Calculated properties

delafossite PtCoO₂, +2.25% shear deformation between [0001] and [11-20] | DFT (LDA) | theoretical band gap 0.00 eV; vs measured: unstrained PtCoO2 (delafossite 3R, R-3m): band gap = 0 eV (metallic, no gap)
Pb₂MgSnSe₄ (P2/m) | hybrid DFT (HSE06) | theoretical band gap 0.15 eV
MgZnSSe (Cc) | PBEsol+D3(BJ) | theoretical band gap 2.18 eV
Si2SSe3 (C2), on the lattice of Ge2SSe3 | hybrid DFT (HSE06) | theoretical band gap 3.50 eV
LiLa₂AuO₂Te₂ (P-4m2), at the lattice parameters of LiLa₂AuO₂Se₂ | HISS+SOC | theoretical band gap 2.30 eV
CSi₃ (P-6m2) | DFT (PBEsol) | theoretical band gap 0.00 eV
Zn₂Sn₂As₃Sb (C2), (001) biaxial strain, ε = -1.6% | hybrid DFT (HSE06) | theoretical band gap 0.53 eV
LiAg₂NbS₄ (P-42m) | vdW-DF3-opt1 | theoretical band gap 1.42 eV
La₅Ag (P4/mmm) | DFT (r2SCAN) | theoretical band gap 0.00 eV
ZnGa2GeN4 (I-42m), +3% biaxial strain in the (001) plane | AK13 | theoretical band gap 2.11 eV; vs measured: unstrained ZnGa2GeN4 (alloy, P63mc): band gap = 3.02 eV
NaLa2TaO6 (P21/c), +2% uniaxial strain along [100] | HISS | theoretical band gap 6.50 eV
alpha-PbO2-type tin(IV) oxide | hybrid DFT (HSE06) | theoretical band gap 3.22 eV; vs measured: SnO2 (Pbcn): band gap = 3.74 eV (film, optical transmission)
La₂PSb (P4/mmm) | LDA+U | theoretical band gap 0.00 eV
InGaSTe2 (Cc), -1.5% biaxial strain in the (001) plane | evGW@r2SCAN | theoretical band gap 2.52 eV
Co4P4SeS3 (R3) | evGW0@PBEsol | theoretical band gap 1.75 eV
zinc monoselenide (P6₃mc), at the lattice parameters of ZnS | hybrid DFT (HSE06) | theoretical band gap 3.16 eV; vs measured: unstrained ZnSe (phase not stated): band gap = 2.8 eV (77 K)